[DFT-r2SCAN] Co2MnSi0.25Sn0.75 (space group Fm-3m), random solid solution: volume per atom = 12.6 Å³/atom
[DFT-r2SCAN] EuAuAs (space group P63/mmc): volume per atom = 23.7 Å³/atom
[r²SCAN+rVV10] Mg0.255Hg0.745S (space group F-43m), random solid solution: volume per atom = 24.7 Å³/atom
[DFT-r2SCAN] Ir0.25Al0.75F3 (space group R-3c), random solid solution: volume per atom = 11.0 Å³/atom
[DFT-r2SCAN] AlV3O9 (space group C2/c): volume per atom = 14.5 Å³/atom
[DFT-r2SCAN] Sc4BiS2 (space group Cmcm): volume per atom = 20.9 Å³/atom
[DFT-r2SCAN] V1.5Nb1.5B2 (space group P4/mbm), random solid solution: volume per atom = 11.3 Å³/atom
[r²SCAN+rVV10] UHf2S6 (space group C2/m): volume per atom = 24.2 Å³/atom
[r²SCAN+rVV10] PtS1.771Se0.229 (space group P-3m1), random solid solution: volume per atom = 19.0 Å³/atom
[r²SCAN+rVV10] Mg0.5Cd0.5GeAs2 (space group I-42d), random solid solution: volume per atom = 24.7 Å³/atom
[DFT-r2SCAN] ScS0.5P0.5 (space group Fm-3m), random alloy: volume per atom = 18.3 Å³/atom
[DFT-r2SCAN] HfSiGe (space group Cmcm), random solid solution: volume per atom = 17.0 Å³/atom
[DFT-r2SCAN] IrAl0.75Mg2.25 (space group P63/mmc), random alloy: volume per atom = 17.5 Å³/atom
[DFT-r2SCAN] Li3Ta12O31 (space group Pm): volume per atom = 12.8 Å³/atom
[r²SCAN+rVV10] BS (space group P-3m1): volume per atom = 13.9 Å³/atom
[r²SCAN+rVV10] NpGeI6 (space group C2/m): volume per atom = 40.5 Å³/atom
[DFT-r2SCAN] FeCoAs (space group P-62m): volume per atom = 12.5 Å³/atom
[r²SCAN+rVV10] Sn0.743Pb0.257Te (space group Fm-3m), random solid solution: volume per atom = 32.6 Å³/atom
[DFT-r2SCAN] LaTaO4 (space group Cmc21): volume per atom = 13.7 Å³/atom; vs lab value: volume 13.70 Å³/atom (diffraction)
[DFT-r2SCAN] Sn4P3 (space group R-3m): volume per atom = 23.3 Å³/atom
[r²SCAN+rVV10] V2Se9 (space group C2/c): volume per atom = 24.6 Å³/atom
[r²SCAN+rVV10] Cu0.133Pb0.867S (space group Fm-3m), random solid solution (remark: The cell didn't keep the structure that is given, since its atoms moved up to 1.4 Å from their sites, so its values are those of a distorted form): volume per atom = 25.1 Å³/atom
[DFT-r2SCAN] BaCr1.5Ru0.5As2 (space group I4/mmm), random solid solution: volume per atom = 22.3 Å³/atom
[DFT-r2SCAN] Cu2ZnGeSe2S2 (space group Fmm2): volume per atom = 20.1 Å³/atom